## InBTeF4 (1 1 0) in F-43m, no. 216, thickness t = 5.4 Å
GGA-PBE results
remark: doubtful: the cells may differ in a second way, such as a distortion that only some of them made, so their differences needn't come from the stated change
ionization energy: 7.88 eV

## chalcopyrite ZnSnAs2 in I-42d
GGA-PBEsol results
volume: 25.1 Å³ per atom
measured: volume 25.04 Å³/atom (diffraction)